First-principles data

1. V (No. 229), (110) biaxial strain, ε = +0.75%: optB88-vdW atomic volume 13 Å³/atom [expt.: unstrained V (Im-3m): volume = 13.86 Å³/atom (diffraction)]
2. BN (F-43m), at 6 GPa: non-SCC DFTB (tight binding) atomic volume 6 Å³/atom [expt.: BN (F-43m) at ambient pressure: volume = 5.91 Å³/atom (diffraction)]
3. NiCuSn2 (No. 164): PBEsol atomic volume 17 Å³/atom
4. Ti2Ag (No. 139), (001) biaxial strain, ε = +3%: EAM (force field) atomic volume 18 Å³/atom
5. La2S3 (No. 164): PET-OMAD-S (machine-learned potential) atomic volume 26 Å³/atom [expt.: La2S3 (Pnma): volume = 25.78 Å³/atom (diffraction)]
6. AlSb (F-43m): LDA atomic volume 28 Å³/atom [expt.: volume = 28.86 Å³/atom (diffraction)]
7. ZB InP, +1% uniaxial deformation along [111]: LDA atomic volume 25 Å³/atom [expt.: unstrained InP (F-43m): volume = 25.27 Å³/atom (diffraction)]
8. CaGa2 (No. 194): MACE-MPA-0 (machine-learned potential) atomic volume 21 Å³/atom